According to HSE06, rhombohedral K₂GeAs₂O₆ in R3̄m has a heat of formation of -1.5 eV per atom.

According to r2SCAN, monoclinic SrGa₂O₄ in P2₁ has a volume of 14 Å³/atom. Experimentally, SrGa2O4 (P21/c) has a volume of 14.42 Å³/atom (diffraction).

According to r2SCAN, averaged at 300 K, orthorhombic FeSbO₄ in Cmmm has a direction-averaged hole mass of 2.092 m₀.

According to r2SCAN, of the electrons alone, tetragonal MgBeC in P4/nmm has an index of refraction (n) of 2.809 and an optical anisotropy Δn of 0.116.

At the r2SCAN+rVV10 level, trigonal Ti₈In₄BN₃ in P3̄m1 shows a density of 6.33 g/cm3, an energy relative to competing phases of 40 meV/atom, an atomisation energy per atom of 5.47 eV per atom and a DOS at EF of 0.57 per eV per atom.

At the HSE06+D3 level, α-TiNI in Pmmn shows a heat of formation of -1.3 eV per atom.

At the r2SCAN level, LiAlI4 in Pmn21 shows an optical dielectric constant of 3.75.

According to HSE06, sulvanite-type Cu₃NbSe₄ has a total magnetic moment per atom of 0.0 Bohr magnetons per atom.

At the r2SCAN level, ReSi2 in I4/mmm shows a minimum ħω_p over polarizations of 5.31 eV, a solar-weighted absorptance of a planar surface of 47 %, a quasi-static Q_LSPR (−ε1/ε2) at 800 nm of 0.82, an optical reflectivity at a wavelength of 800 nm of 66 % and a luminous transmittance in daylight (10 nm film) of 64 %.

At the r2SCAN level, tetragonal Li₃ZnGa₂ in I4₁/amd shows a width of the transparency window above the lowest plasmon of 0.00 eV, a width of the photon-energy range with indefinite permittivity of 0.00 eV, a C* (CIE L*C*h) of 19, a perceptual lightness L* of 65, a redness (a*) of -8 and a b* of -17.

According to Boltzmann equation in PET-MAD, on a structure that the potential relaxed and DFT didn't, CaBrCl in P21/c (temperature: 300) has a mean lattice thermal conductivity κL at 300 K (BTE, machine learning potential) of 1.29 W m⁻¹ K⁻¹, a MLIP-BTE lattice thermal conductivity κL in the best-conducting direction at 300 K of 1.42 W m⁻¹ K⁻¹, a LTC in the most thermally resistive direction at 300 K from the phonon Boltzmann equation with MLIP force constants of 1.17 W m⁻¹ K⁻¹, an anisotropy factor κ_lat(max)/κ_lat(min) at T = 300 K from the BTE with MLIP force constants of 1.22, a κL,avg (300 K, isotopically pure, BTE, MLIP) of 1.30 W m⁻¹ K⁻¹ and an average phonon linewidth as a percentage of frequency at 300 K from a BTE calculation with a machine learning potential (MLP) of 4.2 %.

At the r2SCAN level, tetragonal RbKAgPS₄ in I4̄ shows a heat of formation of -0.9 eV per atom.

According to r2SCAN+rVV10, tetragonal CsLi₂PbCl₅ in P4/mmm has a heat of formation of -2.0 eV per atom.

At the r2SCAN level, tetragonal Mg₂HgIn in I4/mmm shows a total magnetic moment per atom of 0.0 Bohr magnetons per atom.

At the PBEsol with the coupling to phonons level, orthorhombic HfRhSi in Pnma shows a γ of 7.54 mJ/(mol K²).

At the the Wannier-Mott model (on r2SCAN's masses and permittivity) level, monoclinic SrMg₅As₄ in P2/m shows an exciton radius in the hydrogenic Wannier-Mott model of 24.2 Å and a Wannier–Mott exciton Rydberg energy Ry* of 0.040 eV.

According to r2SCAN, tetragonal SrPd₂Al₂ in P4/nmm has a density of 5.87 g/cm3, an energy relative to competing phases of 14 meV/atom, an atomisation energy per atom of 4.21 eV per atom and a DOS at EF of 0.49 per eV per atom.

At the HSE06 level, LiAcTi2O6 in Pmm2 shows a calculated band gap Eg of 3.7 eV.

According to a learned potential, at 300 K with vibrations, on a structure that the potential relaxed and DFT didn't, Cu2Ge3As4 in I-4m2 has a mean atomic volume at T = 300 K from a machine-learned force field with lattice vibrations of 21.35 Å³/atom.

According to r2SCAN, monoclinic Nb₂WO₈ in Cm (no spin) has a volume of 14 Å³/atom.

At the r2SCAN, for the best-conducting or the mean polarisation level, orthorhombic NaPtGa in Pnma shows an Epl of the lowest plasmon mode (best-conducting or average polarization) of 7.72 eV.

At the r2SCAN level, tetragonal Li₇TaO₄F₄ in I4/mmm shows an ε_elec from r2SCAN of 3.00.

At the r2SCAN level, TlTe in Fm-3m shows a heat of formation of -0.2 eV per atom. When TlTe (I4/mcm) is measured, the formation enthalpy is -45 kJ/mol, or -0.233 eV per atom (at 298 K, by electromotive force measurements).

At the anisotropic Eliashberg theory in PBEsol level, tetragonal Ta₂W in I4/mmm shows an anisotropic Eliashberg Tc of 1.7 K.